DFT results

ZnCo2RuSc4 [R-3m, rhombohedral]; r2SCAN+rVV10; average DOS within approximately ±0.2 eV of the Fermi level 0.546 states/eV per atom
InZn2MnN [P4/mmm, tetragonal], constrained to the MnCo2InN lattice; MS-B86bl; average DOS within approximately ±0.2 eV of the Fermi level 0.338 states/eV per atom; spin polarization near the Fermi level -19.08 %; largest atomic spin magnetic moment 2.584 Bohr magnetons
CuLaGeI [R-3m, rhombohedral]; rev-vdW-DF2; average DOS within approximately ±0.2 eV of the Fermi level 0.516 states/eV per atom
Fe2Si [P-3m1], +0.8% uniaxial strain along [0001]; DFT-r2SCAN (remark: doubtful); average DOS within approximately ±0.2 eV of the Fermi level 0.357 states/eV per atom; spin polarization near the Fermi level 65.32 %; largest atomic spin magnetic moment 2.767 Bohr magnetons
CuAu-type PtNi, sheared by +3% between the [001] and [100] axes; DFT-PBEsol; average DOS within approximately ±0.2 eV of the Fermi level 1.593 states/eV per atom; average v_F 3.051 10⁵ m/s; spin polarization near the Fermi level -36.70 %; largest atomic spin magnetic moment 0.627 Bohr magnetons; strain energy 5.010 meV/atom; shear stress 4.090 GPa [experiment: unstrained Ni0.5Pt0.5 (alloy, Fm-3m): ordered moment = 0.28 μB (for Ni, magnetic diffuse neutron scattering)]
YTiMoIr2 [I-4m2]; DFT-r2SCAN; average DOS within approximately ±0.2 eV of the Fermi level 0.654 states/eV per atom
IrGe [P63/mmc, hexagonal]; DFT-PBEsol; average DOS within approximately ±0.2 eV of the Fermi level 0.359 states/eV per atom; average v_F 8.310 10⁵ m/s; VRH shear modulus G 71.47 GPa; Young's modulus (Voigt–Reuss–Hill average) 192.4 GPa; ΔE relative to Pnma 65.42 meV/atom; Poisson's ratio (Voigt–Reuss–Hill average) 0.346
SrAuAs [P-6m2], +2.4% biaxial strain in the (0001) plane; DFT-r2SCAN; average DOS within approximately ±0.2 eV of the Fermi level 0.141 states/eV per atom; strain energy 15.21 meV/atom; half-trace of the in-plane stress tensor (compression negative) 3.993 GPa
Ni3PdSc4 [R-3m, rhombohedral], -2% biaxial strain parallel to (0001); SOGGA; average DOS within approximately ±0.2 eV of the Fermi level 0.665 states/eV per atom; strain energy 8.488 meV/atom; half-trace of the in-plane stress tensor (compression negative) -4.276 GPa
LaCo2Ga [P63/mmc]; DFT-PBEsol (remark: doubtful); average DOS within approximately ±0.2 eV of the Fermi level 1.062 states/eV per atom
TiHfTe4 [P2/m, monoclinic]; rev-vdW-DF2; average DOS within approximately ±0.2 eV of the Fermi level 0.395 states/eV per atom
Ag4InSnSb2 [P-4m2]; DFT-PBEsol; average DOS within approximately ±0.2 eV of the Fermi level 0.357 states/eV per atom
CrNb4TaC3 [Cm, monoclinic]; DFT-PBEsol; average DOS within approximately ±0.2 eV of the Fermi level 0.477 states/eV per atom
Cu5Ag2 [R-3m, rhombohedral]; vdW-DF-C09; average DOS within approximately ±0.2 eV of the Fermi level 0.281 states/eV per atom
AlIr2Sc [Fm-3m, cubic], constrained to the ScIr2Cd lattice; WC; average DOS within approximately ±0.2 eV of the Fermi level 0.129 states/eV per atom
A15 tantalum metal; DFT-HSE06; average DOS within approximately ±0.2 eV of the Fermi level 0.332 states/eV per atom
GaCoV2 [Ama2, orthorhombic]; DFT-r2SCAN; average DOS within approximately ±0.2 eV of the Fermi level 0.881 states/eV per atom
ScAuSn [P63/mmc]; OFR2; average DOS within approximately ±0.2 eV of the Fermi level 0.386 states/eV per atom; ΔE relative to P-62m 48.82 meV/atom
AlZnRh4Sc2 [R-3m, rhombohedral], constrained to the Sc2Rh4ZnSn lattice; HSEsol; average DOS within approximately ±0.2 eV of the Fermi level 0.257 states/eV per atom
IrHfSr2O6 [C2/m, monoclinic], P = 10 GPa; vdW-DF-cx; average DOS within approximately ±0.2 eV of the Fermi level 0.530 states/eV per atom; spin polarization near the Fermi level -14.43 %; largest atomic spin magnetic moment 0.247 Bohr magnetons
Pt3Nb [Pm-3m, cubic], -1.5% [001] uniaxial strain; SOGGA; average DOS within approximately ±0.2 eV of the Fermi level 1.313 states/eV per atom; average v_F 2.591 10⁵ m/s; strain energy 2.380 meV/atom; uniaxial stress (tension positive) -3.315 GPa
CuThPO [P4/nmm, tetragonal]; WC; average DOS within approximately ±0.2 eV of the Fermi level 0.058 states/eV per atom
NiPtFe3Mn [Pm, monoclinic]; vdW-DF2; average DOS within approximately ±0.2 eV of the Fermi level 1.174 states/eV per atom; spin polarization near the Fermi level 12.52 %; largest atomic spin magnetic moment 2.595 Bohr magnetons
DyCuNiGe2 [I-4m2]; PBEsol+SOC (remark: doubtful); average DOS within approximately ±0.2 eV of the Fermi level 1.812 states/eV per atom
CdZnBa2 [Imm2, orthorhombic]; HSE12s+SOC (remark: doubtful); average DOS within approximately ±0.2 eV of the Fermi level 0.844 states/eV per atom
RuKO3 [R-3, rhombohedral], (0001) biaxial strain, ε_∥ = +4.5%, ε_⊥ = 0; OFR2 (remark: doubtful: the average over energy may be far from the value at the Fermi level itself, and can even change the other way); average DOS within approximately ±0.2 eV of the Fermi level 0.573 states/eV per atom
infinite-layer CuSrO2 [P4/mmm, tetragonal]; DFT-r2SCAN; average DOS within approximately ±0.2 eV of the Fermi level 0.174 states/eV per atom; average v_F 6.909 10⁵ m/s
Ni6AlTe2 [I4mm], +3% uniaxial strain along [001], other dimensions held; DFT-r2SCAN; average DOS within approximately ±0.2 eV of the Fermi level 0.582 states/eV per atom; strain energy 5.657 meV/atom; uniaxial stress (tension positive) 4.308 GPa
Sn2AgNi3Sb [Cm, monoclinic], +1.5% biaxial strain parallel to (100); r2SCAN+rVV10; average DOS within approximately ±0.2 eV of the Fermi level 0.416 states/eV per atom; strain energy 3.740 meV/atom; half-trace of the in-plane stress tensor (compression negative) 2.318 GPa
CuPt7 [Fm-3m, cubic], +3% biaxial strain parallel to (001); DFT-HSE06; average DOS within approximately ±0.2 eV of the Fermi level 0.678 states/eV per atom
ReHf2S3Se3 [Cm, monoclinic], -0.5% biaxial strain parallel to (001); r2SCAN+D3(BJ); average DOS within approximately ±0.2 eV of the Fermi level 0.172 states/eV per atom; strain energy 0.372 meV/atom; half-trace of the in-plane stress tensor (compression negative) -0.537 GPa
BaYSb [I4/mmm]; GAM; average DOS within approximately ±0.2 eV of the Fermi level 1.419 states/eV per atom